ZrIn6 (Fm-3m) | HSE06 | calculated band gap 0.00 eV
monoclinic Na4Y2ScInS8 (No. 12), +3% biaxial strain in (100), no Poisson relaxation | HSE06 | calculated smallest direct gap 2.117 eV | median energy of the optical transitions 6.653 eV
orthorhombic Sr2LiAgIn4Sn2 (No. 38) | r2SCAN | density of states within about 0.2 eV of the Fermi level 0.175 states/eV per atom
monoclinic CaMgV2O7 (No. 5) | HSE06 | volume 13.3 Å³ per atom [lab value: CaMgV2O7 (P21/c): volume = 12.36 Å³/atom (diffraction)]
tetragonal HfTaNb2Ni4Si8 (No. 107), antiferromagnetic order between adjacent (110) planes | r2SCAN | net magnetic moment 0.00 μB per atom
Sc3CoAu2 (P4/mmm) | PBEsol+SOC | density of states within about 0.2 eV of the Fermi level 0.704 states/eV per atom | largest spin moment on one atom 0.678 μB | largest orbital moment on one atom, in size 0.044 μB
tetragonal ZrRu2N (No. 129) | HSE06 (remark: doubtful: the cell is unstable against strain in DFT) | shear modulus (Hill average) 138.5 GPa | Young's modulus (Hill average) 356.4 GPa | elastic constant C11 429.1 GPa | elastic constant C12 239.4 GPa | elastic constant C13 171.1 GPa | elastic constant C33 482.1 GPa
tetragonal ScRhPtSn (No. 119), under biaxial strain of +4.5% in the (110) plane | WC | density of states within about 0.2 eV of the Fermi level 0.549 states/eV per atom | mean Fermi velocity 2.626 10⁵ m/s
Sr2TaNbN2O4 (P4cc) | LDA | calculated band gap 1.24 eV
orthorhombic Ag2GeTe3 (No. 36) | SCAN0 | calculated smallest direct gap 1.417 eV
Ruddlesden–Popper K3Cd2F7 (I4/mmm) | r2SCAN | mean electron effective mass 0.54 electron masses
C4H6N2Te2Ge (Pmmn), at 3 GPa | r2SCAN+D3(BJ) | calculated smallest direct gap 2.226 eV
cubic MnHg3Se4 (No. 215), under biaxial strain of +0.5% in the (111) plane | HSE06 | net magnetic moment 0.62 μB per atom
cubic NbCoCu4 (No. 216) | MACE-MPA-0 (machine-learned potential) | shear modulus (Hill average) 70.28 GPa | Young's modulus (Hill average) 186.1 GPa | elastic constant C11 286.8 GPa | elastic constant C12 120.8 GPa | elastic constant C44 62.88 GPa | Poisson's ratio (Hill average) 0.324
hexagonal Pd5Pt (No. 189) | r2SCAN | lattice constant a 4.745 Å | lattice constant c 4.627 Å | density 13.38 g/cm³ | mean distance to the nearest neighbour 2.729 Å
orthorhombic C2HI5 (No. 62), at 1.5 GPa | LDA | calculated band gap 1.05 eV